Simulation summary

rhombohedral Al5P2As2Sb [R3m, #160], at 3 GPa by MACE-MPA-0 (machine-learned potential) (remark: without LO-TO splitting) => highest optical phonon frequency at Γ 459 1/cm
PbInFeF6 [P3m1] by PBE0 (remark: without LO-TO splitting) => highest optical phonon frequency at Γ 531 1/cm
rhombohedral ZnIr2Sr [R-3m, #166] by DFT-PBEsol (remark: without LO-TO splitting) => highest optical phonon frequency at Γ 255 1/cm
hexagonal Al6ScY [P-6m2, #187] by DFT-PBEsol (remark: without LO-TO splitting) => highest optical phonon frequency at Γ 329 1/cm
Ti3Mo3IrCu [R3] by DFT-PBEsol (remark: without LO-TO splitting) => highest optical phonon frequency at Γ 337 1/cm
cubic PoO2 (polonium(IV) oxide) [Fm-3m, #225], (001) biaxial strain, ε = +2% by DFT-r2SCAN (remark: without LO-TO splitting) => highest optical phonon frequency at Γ 469 1/cm
tetragonal LuAsO4 (lutetium orthoarsenate) [P4/nbm, #125] by MACE-MPA-0 (machine-learned potential) (remark: without LO-TO splitting) => highest optical phonon frequency at Γ 758 1/cm; vs measured: LuAsO4 (I41/amd): highest zone-centre phonon = 905 cm⁻¹ (polarised Raman)
orthorhombic TiHf2CN2 [Imm2, #44] by DFT-PBEsol (remark: without LO-TO splitting) => highest optical phonon frequency at Γ 649 1/cm
ZrSi [Fm-3m] by PET-OMAD-S (machine-learned potential) (remark: without LO-TO splitting) => highest optical phonon frequency at Γ 360 1/cm
tetragonal PbO2 (plumbic oxide) [I4/m, #87], uniaxial strain ε = -3% along [110] by DFT-HSE06 (remark: without LO-TO splitting) => highest optical phonon frequency at Γ 661 1/cm; vs measured: unstrained PbO2 (P42/mnm): highest zone-centre phonon = 653 cm⁻¹ (Raman)
MgP4 [P21/c] by DFT-PBEsol (remark: without LO-TO splitting) => highest optical phonon frequency at Γ 479 1/cm
hexagonal TiBaAs2 [P63/mmc, #194], (0001) biaxial strain, ε = +3.6% by DFT-HSE06 (remark: without LO-TO splitting) => highest optical phonon frequency at Γ 249 1/cm
tetragonal AlCo2FeC [P4/mmm, #123], (100) biaxial strain, ε = +1% by MACE-MPA-0 (machine-learned potential) (remark: without LO-TO splitting) => highest optical phonon frequency at Γ 577 1/cm
tetragonal AlGa2BN4 [P-42m, #111], (001) biaxial strain, ε = +1.5% by DFT-r2SCAN (remark: without LO-TO splitting) => highest optical phonon frequency at Γ 754 1/cm
alpha-rhombohedral elemental boron by PET-OMAD-S (machine-learned potential) (remark: without LO-TO splitting) => highest optical phonon frequency at Γ 1144 1/cm
Al2O3 [R3m], +3% biaxial strain in the (0001) plane by DFT-r2SCAN (remark: without LO-TO splitting) => highest optical phonon frequency at Γ 756 1/cm; vs measured: unstrained Al2O3 (corundum, R-3c): highest zone-centre phonon = 751 cm⁻¹ (ceramic, Raman backscattering)
rhombohedral AlGaIn3Sb5 [R3m, #160] by DFT-r2SCAN (remark: without LO-TO splitting) => highest optical phonon frequency at Γ 314 1/cm
Sr2CuO3 [Immm], +2% uniaxial strain along [001] by DFT-PBEsol (remark: without LO-TO splitting) => highest optical phonon frequency at Γ 543 1/cm
MnCo2Ge [Fm-3m], -4.5% biaxial strain in the (001) plane by DFT-HSE06 (remark: without LO-TO splitting) => highest optical phonon frequency at Γ 300 1/cm
monoclinic SnGeSe4 [C2/m, #12], (100) biaxial strain, ε = +1.5% by rVV10 (remark: without LO-TO splitting) => highest optical phonon frequency at Γ 222 1/cm
cubic PbSr2 [Fm-3m, #225] by DFT-r2SCAN (remark: without LO-TO splitting) => highest optical phonon frequency at Γ 111 1/cm
monoclinic InPS [P21/m, #11] by DFT-r2SCAN (remark: without LO-TO splitting) => highest optical phonon frequency at Γ 391 1/cm
SbNO [Cc] by DFT-HSE06 (remark: without LO-TO splitting) => highest optical phonon frequency at Γ 928 1/cm
monoclinic ZrLiNaSe3 [C2/m, #12], +1.6% biaxial (001) strain at constant perpendicular cell length by PET-MAD-S 1.6 (machine-learned potential) (remark: without LO-TO splitting) => highest optical phonon frequency at Γ 273 1/cm
SnGe7Si4 [P1], -0.8% biaxial strain in the (001) plane by MACE-MPA-0 (machine-learned potential) (remark: without LO-TO splitting) => highest optical phonon frequency at Γ 403 1/cm
ZrCoNiSi2 [I-4m2], -2% uniaxial strain along [001] by PET-OMat-S (machine-learned potential) (remark: without LO-TO splitting) => highest optical phonon frequency at Γ 487 1/cm
orthorhombic Co2MnLu2 [Immm, #71], lattice fixed to that of Y2MnCo2 by MACE-MPA-0 (machine-learned potential) (remark: without LO-TO splitting) => highest optical phonon frequency at Γ 173 1/cm
monoclinic VMg4SbAs6 [Cm, #8] by DFT-r2SCAN (remark: without LO-TO splitting) => highest optical phonon frequency at Γ 345 1/cm
tetragonal Fe2LaC2 [I4/mmm, #139], +4.5% biaxial (001) strain at constant perpendicular cell length by MACE-MPA-0 (machine-learned potential) (remark: without LO-TO splitting) => highest optical phonon frequency at Γ 539 1/cm
orthorhombic Al4PNSb2 [Amm2, #38] by DFT-r2SCAN (remark: without LO-TO splitting) => highest optical phonon frequency at Γ 538 1/cm
tetragonal Y2O2BrI [P4mm, #99], shear strain of +2.25% between the [110] and [001] directions by HSE06+D3 (remark: without LO-TO splitting) => highest optical phonon frequency at Γ 537 1/cm
Bi2O2Te [I4/mmm] by DFT-HSE06 (remark: without LO-TO splitting) => highest optical phonon frequency at Γ 399 1/cm